Simulation summary

compound	symmetry	case	method	remark	energy of formation [eV/atom]	experimental value
orthorhombic perovskite lanthanum chromium oxide	-	ferromagnetic configuration	PBE	-	-2.76	LaCrO3 (Pnma): formation enthalpy = -1536 kJ/mol (298.15 K, from solid-state cell emf measured at 875-1175 K)
lead strontium ruthenium oxide PbSrRu<sub>2</sub>O<sub>6</sub>	Imm2	-	PBE	doubtful: it includes the strain energy of another functional's geometry	-1.35	-
barium tin tantalum oxide Ba<sub>3</sub>SnTa<sub>2</sub>O<sub>9</sub>	P-3m1	-	PBEsol	-	-2.79	-
W-Mo-Ru-Ir compound WMoRu<sub>5</sub>Ir	Amm2	-	PBEsol	-	-0.15	-
beryllium mercury fluoride BeHgF<sub>3</sub>	Pm-3m	-	r2SCAN	-	-2.10	-
magnesium zinc nitride Mg<sub>2</sub>ZnN<sub>2</sub>	I4/mmm	-	PBE	-	-0.61	-
Pd<sub>2</sub>Pt<sub>2</sub>GeSi<sub>3</sub>	Pm	-	SevenNet-l3i5 (machine-learned potential)	-	-0.58	-
mercury phosphide Hg<sub>3</sub>P<sub>2</sub>	Pn-3m	-	r2SCAN	-	0.49	-